Ca₂MnO₄ (calcium manganese oxide) (I4/mmm) by r2SCAN+rVV10 (remark: not the ground state) -> maximum local spin moment 2.691 Bohr magnetons [observed: ordered moment = 2 μB (tetragonal, for Mn, 4.2 K)]
LaCrCl₂F₄ (I4/mmm) by DFT (PBEsol) -> maximum local spin moment 2.782 Bohr magnetons, MCA energy (positive for easy-axis anisotropy) 0.006 meV atom⁻¹, Ku 0.039 MJ/m³, orbital moment of the most magnetic element -0.044 Bohr magnetons
Cr5NiSe8 (P2/m) by HSE06 hybrid DFT (remark: doubtful) -> maximum local spin moment 3.543 Bohr magnetons
Na₂OsCl₆ (sodium osmium chloride) (R-3), (0001) biaxial strain, ε = -1% by rVV10 -> maximum local spin moment 1.268 Bohr magnetons, strain energy 0.664 meV atom⁻¹, average of the two in-plane principal stresses (tension taken as positive) -0.465 GPa
LiLa₂RuO₆ (lithium lanthanum ruthenium oxide) (P2₁/c), (001) biaxial strain, ε = +1.2% by r2SCAN meta-GGA -> maximum local spin moment 2.019 Bohr magnetons, median energy of optical transitions 6.623 eV, strain energy 1.726 meV atom⁻¹, average of the two in-plane principal stresses (tension taken as positive) 2.145 GPa [observed: unstrained LiLa2RuO6 (P21/c): ordered moment = 2.2 μB (powder, for Ru, neutron diffraction)]
Cr₂GaN MAX phase by HSE06 hybrid DFT -> maximum local spin moment 2.949 Bohr magnetons [observed: ordered moment = 1.56 μB (for Cr, 6 K, neutron powder diffraction)]
GdTe₂ (gadolinium telluride) (P4/nmm) by PBEsol+SOC -> maximum local spin moment 6.672 Bohr magnetons, maximum absolute local orbital moment 0.164 Bohr magnetons
NpBi (Fm-3m) by WC -> maximum local spin moment 3.615 Bohr magnetons [observed: ordered moment = 2.42 μB (for Np)]
C₁₀H₁₄FeN₄O₁₂ (P-1), under 4 GPa pressure by B1WC -> maximum local spin moment 3.701 Bohr magnetons
ZnCuMo2O8 (P-1), at 16 GPa by HSE06 hybrid DFT -> maximum local spin moment 0.735 Bohr magnetons
Cs2FeBrF6 (I4/mmm), spins ferromagnetic by HSE06 hybrid DFT -> maximum local spin moment 4.317 Bohr magnetons
OsS₂Br₁₂ (C2/m), at the lattice parameters of OsSe₂Br₁₂ by HSE12s -> maximum local spin moment 1.461 Bohr magnetons
BaCu₃O₄ (barium copper oxide) (Cmmm), uniaxial [100] strain of -1.5% by HSE06 hybrid DFT (remark: doubtful) -> maximum local spin moment 0.646 Bohr magnetons
intermetallic FeCo₂Pb (Fm-3m), at the lattice parameters of FeCo₂Ga by BEEF-vdW -> maximum local spin moment 2.708 Bohr magnetons
C₁₄H₁₀Cl₄FeO₂S₇ (P-1) by TASK -> maximum local spin moment 4.041 Bohr magnetons
CrAlF₆ (chromium aluminum fluoride) (P4/mmm), ↑↑ spin arrangement by r2SCAN meta-GGA -> maximum local spin moment 2.350 Bohr magnetons